- tetragonal NaAgCuAuS$_2$ [P4/nmm, No. 129]: r²SCAN energy of formation -0.36 eV per atom
- tetragonal Nb$_4$O$_5$ [P4$_2$/nmc, No. 137]: r²SCAN volume 11.9 Å³ per atom [experimental value: volume = 11.83 Å³/atom (diffraction)]